First-principles data

Formula & Space group & Case & lab value & Method & Remark & Result \\
\hline
Mg2O6SnTi & Pmm2, orthorhombic & - & - & PBEsol & - & lowest optical phonon at the zone centre (negative if imaginary) -125.1 cm⁻¹ \\
AuIn5Se8 & F-43m & - & - & PET-OMAD-S (machine-learned potential) & - & lowest optical phonon at the zone centre (negative if imaginary) -68.88 cm⁻¹ \\
hexagonal diamond silicon & P63/mmc, hexagonal & uniaxially strained by +0.5% along [1-100] & - & PW91 & - & lowest optical phonon at the zone centre (negative if imaginary) 103.5 cm⁻¹ \\
HfSeTe & - & atomically thin sheet, biaxially strained in plane by +1.2% & - & PBE & doubtful: the k-mesh, or the interpolation on it, may be too coarse & lowest optical phonon at the zone centre (negative if imaginary) -130.6 cm⁻¹ \\
2H delafossite copper aluminum oxide & - & ε_biax = -2.4% in the (0001) plane & - & PBE & - & lowest optical phonon at the zone centre (negative if imaginary) 76.62 cm⁻¹ \\
Li2CdPb & Fm-3m & - & - & PBE+D3 & - & lowest optical phonon at the zone centre (negative if imaginary) 67.88 cm⁻¹ \\
cubic indium nitride & - & ε_biax = -2% in the (001) plane & - & LDA & - & lowest optical phonon at the zone centre (negative if imaginary) 467.5 cm⁻¹ \\
GeSi2N4 & Imma & - & - & SevenNet-0 (machine-learned potential) & - & lowest optical phonon at the zone centre (negative if imaginary) 169.1 cm⁻¹ \\
TiMoRe2 & Fm-3m & -3% biaxial strain in the (110) plane, other dimensions held & - & PET-OMat-S (machine-learned potential) & - & lowest optical phonon at the zone centre (negative if imaginary) 182.9 cm⁻¹ \\
GeSi7 & P-4m2, tetragonal & ε_biax = -3% in the (001) plane & - & PET-MAD-S 1.6 (machine-learned potential) & - & lowest optical phonon at the zone centre (negative if imaginary) 107.4 cm⁻¹ \\
NSiTiZr & R3m, rhombohedral & - & - & PET-OMat-S (machine-learned potential) & - & lowest optical phonon at the zone centre (negative if imaginary) 145.0 cm⁻¹ \\
F2TeV & P4/mmm, tetragonal & - & - & WC & not the ground state & lowest optical phonon at the zone centre (negative if imaginary) 61.81 cm⁻¹ \\
Cs2HfI6 & Fm-3m & +1% biaxial strain in the (110) plane & - & PBEsol & - & lowest optical phonon at the zone centre (negative if imaginary) 11.76 cm⁻¹; mean electronic relative permittivity 4.418; long-wavelength refractive index (mean over directions) 2.102 \\
trigonal tellurium & - & uniaxially strained by +2% along [1-100] & - & PBE+D3(BJ) & - & lowest optical phonon at the zone centre (negative if imaginary) 79.96 cm⁻¹ \\
gamma-TiAl & P4/mmm & - & - & PBEsol & - & lowest optical phonon at the zone centre (negative if imaginary) 271.7 cm⁻¹ \\
SnSi9 & I-4 & - & - & GFN1-xTB (tight binding) & - & lowest optical phonon at the zone centre (negative if imaginary) 98.93 cm⁻¹ \\
CRh3Y & Pm-3m, cubic & uniaxially strained by -1.5% along [111] & - & r²SCAN+D3(BJ) & - & lowest optical phonon at the zone centre (negative if imaginary) 82.64 cm⁻¹ \\
CrCl3 (chromium(III) chloride) & - & atomically thin sheet, biaxially strained in plane by +1% & - & PBEsol & - & lowest optical phonon at the zone centre (negative if imaginary) 105.0 cm⁻¹ \\
Ni3Pb2Pt3 & P-4m2, tetragonal & - & - & PET-OMat-S (machine-learned potential) & - & lowest optical phonon at the zone centre (negative if imaginary) 53.49 cm⁻¹ \\
LiOH (lithium hydroxide) & P4/nmm, tetragonal & uniaxially strained by +0.75% along [100] & unstrained LiOH (P4/nmm): refractive index 1.464 (at 589 nm) & PBE+D3(BJ) & - & lowest optical phonon at the zone centre (negative if imaginary) 288.7 cm⁻¹; mean electronic relative permittivity 2.372; long-wavelength refractive index (mean over directions) 1.540 \\
MoRu & P-6m2, hexagonal & ε_biax = -1.2% in the (0001) plane & - & PBE & - & lowest optical phonon at the zone centre (negative if imaginary) 135.4 cm⁻¹ \\
HfO4Sn & Cmmm, orthorhombic & uniaxially strained by -1.5% along [010] & - & PET-MAD-S 1.6 (machine-learned potential) & - & lowest optical phonon at the zone centre (negative if imaginary) 112.6 cm⁻¹ \\
Ge3Ru4Si & R3, rhombohedral & - & - & PBEsol & - & lowest optical phonon at the zone centre (negative if imaginary) 127.0 cm⁻¹ \\
Ge4NiPd2Ru & Pm, monoclinic & - & - & MACE-MPA-0 (machine-learned potential) & - & lowest optical phonon at the zone centre (negative if imaginary) 77.52 cm⁻¹ \\